crystal, space group, system, experimental value, theory, remark, result
CuRhO2, P6_3/mmc, -, -, M05-2X, -, calculated minimum vertical band gap 6.638 eV
Ta3RuCd2, P4/mmm, -, -, DFT (LDA), -, density of states N(E) averaged over approximately EF ± 0.2 eV 0.838 states/eV per atom
BaCu4As2, Cmmm, -, BaCu4As2 (R-3m): volume 18.09 Å³/atom (diffraction), r2SCAN+SOC, -, mean atomic volume 18.5 A^3/atom
K2Ca2IBr5, Amm2, -, -, SCAN, doubtful: it includes the strain energy of another functional's geometry, mixing enthalpy with respect to Cmcm KCaBr3 and Cmcm KCaI3 9.524 meV atom⁻¹
TiIrRhIn, I-4m2, -, -, DFT-r2SCAN, -, density 12.20 g/cc; mean nearest-neighbor separation 2.742 Å; lattice parameter a 4.219 Å; unit-cell edge length c 7.005 Å; mean Ti-site bond distance (CN = 12) 2.822 Å
RbNa2H2F, I4/mmm, -, -, SevenNet-l3i5 (machine-learned potential), -, wavenumber of the lowest-lying optical phonon at the Brillouin zone centre (negative if imaginary) -279.6 cm-1
BeCuF4, P21/c, -, -, MVS, -, calculated band gap 1.16 eV
BaSrCa4P4, C2/m, -, -, DFT-HSE06, -, average nearest-neighbor distance around Ba (CN = 6) 3.362 Å; average nearest-neighbor distance around Sr (CN = 6) 3.336 Å
ZnTe (zinc telluride), P6_422, uniaxially strained by -0.8% along [1-100], unstrained ZnTe (F-43m): band gap 2.26 eV, PBEsol+D3(BJ), -, calculated minimum vertical band gap 0.441 eV
V2Co, I4/mcm, -, -, DFT-PBEsol, without LO-TO splitting, highest-frequency Γ mode without LO–TO splitting 395 cm-1
rutile vanadium(IV) oxide, P4_2/mnm, -0.75% isotropic strain within the (110) plane, -, SevenNet-0 (machine-learned potential), -, energy relative to the unstrained structure 2.637 meV atom⁻¹; average in-plane stress (σxx + σyy)/2 (tensile > 0) -2.995 GPa
Rh2PdAuNi4Ge4, I4mm, +1.6% isotropic strain within the (001) plane, -, DFT-r2SCAN, -, mean atomic volume 13.7 A^3/atom
Hf3Fe2Ni, P4/mmm, uniaxially strained by +2% along [100], -, OFR2, -, mean atomic volume 15.2 A^3/atom
Pd4AuIn, C2/m, at 3 GPa, -, vdW-DF-cx, -, density of states N(E) averaged over approximately EF ± 0.2 eV 0.476 states/eV per atom
Cs3RbSe2, P-4m2, at 0.5 GPa, -, DFT-r2SCAN, without LO-TO splitting, highest-frequency Γ mode without LO–TO splitting 111 cm-1
YLaAgCu, F-43m, -, -, WC, -, density of states N(E) averaged over approximately EF ± 0.2 eV 0.846 states/eV per atom
Y2NiZnC, P4/mmm, -, -, r2SCAN+rVV10, -, enthalpy of formation -0.41 eV per atom
stannite Cu2CdSnS4, I-42m, at 6 GPa, "Cu2CdSnS4 (stannite, I-42m) at ambient pressure: band gap 1.29 eV (direct)", revPBE0, -, calculated minimum vertical band gap 2.047 eV
Mg2CdZnTe4, P-4m2, at 3 GPa, -, DFT-HSE06, -, calculated band gap 2.64 eV
Nb2SeS3, P-3m1, -, -, DFT (LDA), doubtful: it includes the strain energy of another functional's geometry, enthalpy of formation -1.12 eV per atom
ZnHfSb, P4/nmm, -, -, DFT-PBEsol, -, wavenumber of the lowest-lying optical phonon at the Brillouin zone centre (negative if imaginary) 84.03 cm-1
TaPdAl, I4mm, -, -, HSE03, -, density of states N(E) averaged over approximately EF ± 0.2 eV 0.314 states/eV per atom; average Fermi velocity 5.097 10⁵ m/s
alpha-Bi2O3, P21/c, +1.6% biaxial strain in the (001) plane, "unstrained Bi2O3 (α (bismite), P21/c): refractive index 2.42 (at 589 nm)", DFT-r2SCAN, -, wavenumber of the lowest-lying optical phonon at the Brillouin zone centre (negative if imaginary) 34.94 cm-1; mean high-frequency relative permittivity 5.779; long-wavelength refractive index n∞ averaged over polarisation directions 2.404
Mg4TiSiO8, F-43m, -, -, rigid-ion Morse (force field), -, modulus of rigidity (Hill average) 81.14 GPa; Hill-averaged Young's modulus 209.1 GPa; maximum phonon frequency at Γ (simulation cell) 863.4 cm-1; mixing enthalpy with respect to Fd-3m Mg2SiO4 and Fd-3m Mg2TiO4 12.39 meV atom⁻¹; Hill-averaged Poisson ratio 0.288; longitudinal wave velocity of the polycrystalline aggregate 8.861 km s⁻¹